First-principles data

At the DFT (r2SCAN) level, γ-Ca3(PO4)2 shows an E_f of -3.12 eV atom⁻¹. Experimentally, Ca3(PO4)2 (β (low-temperature form), R3c) has a formation enthalpy of -984.9 kcal/mol (298 K).
According to DFT (r2SCAN), Ho2Pt2Cd3 (Cmmm) has a mass density of 11.34 g/cm³, a signed distance to the hull of all other phases (positive above) of 40 meV atom⁻¹ and a N(EF) of 0.42 per eV per atom.
According to DFT (r2SCAN), Mn3GeC (I4/mcm) has a bulk elastic modulus of 140 GPa.
According to r²SCAN+rVV10, AgCdInSe3 (Cm) has an E_f of -0.56 eV atom⁻¹.
At the DFT (r2SCAN) level, TlV2Cl8 (P-1) (remark: the magnetic order is undecided) shows a total magnetic moment per atom of 0.27 Bohr magnetons per atom.
According to r²SCAN+rVV10, YInTe3 (Ama2) has a V/N of 37.7 Å3/atom.
At the r²SCAN+rVV10 level, Cu2InS3 (Fdd2) (remark: without scattering by electrons; metallic, and in good metals electrons carry most of the heat; the lattice part leaves out scattering by electrons, so may be too high) shows an aa component of the lattice thermal conductivity tensor at 300 K (BTE with r2SCAN force constants) of 10.78 W m⁻¹ K⁻¹, a κph(300 K) parallel to b from the Peierls–Boltzmann equation at the r²SCAN level of 9.04 W m⁻¹ K⁻¹, a c-axis κ_lat at 300 K from first-principles Boltzmann transport (r²SCAN) of 10.85 W m⁻¹ K⁻¹, a direction-averaged phonon thermal conductivity of the isotopically pure crystal at 300 K from the Boltzmann transport equation with r2SCAN of 10.30 W m⁻¹ K⁻¹ and a largest eigenvalue of κ_lat (r2SCAN, phonon BTE, T = 300 K) of 10.85 W m⁻¹ K⁻¹.
According to r²SCAN+rVV10, the (0001) surface plane of β-GaSe (P63/mmc) has an ionization potential of 5.73 eV. Experimentally, GaSe (P-6m2) has an ionisation energy of 5.4 eV (ultraviolet photoemission in ultrahigh vacuum).
According to derived from AMSET without the carriers' screening of phonons (r²SCAN's bands fitted to HSE06's, with spin-orbit coupling), and from the phonons' Boltzmann equation (r²SCAN+rVV10), InSiSe3 (P-31m) has a dimensionless figure of merit at 600 K, optimised over electron concentration, with the phonon thermal conductivity scaled from 300 K of 0.14.
At the anisotropic Eliashberg theory in r²SCAN level, Ru2GeP (P21/m) (spin-orbit: if heavy) shows a Tc (anisotropic Eliashberg, r2SCAN, any SOC correction included) of 0.0 K.
At the DFT (r2SCAN) level, MnCo3B4 (Pm) shows a V/N of 7.8 Å3/atom.
According to DFT (r2SCAN), Ag2MnGeSe4 (I-4) has a modulus of rigidity of 14 GPa and a modulus of elasticity of 37 GPa.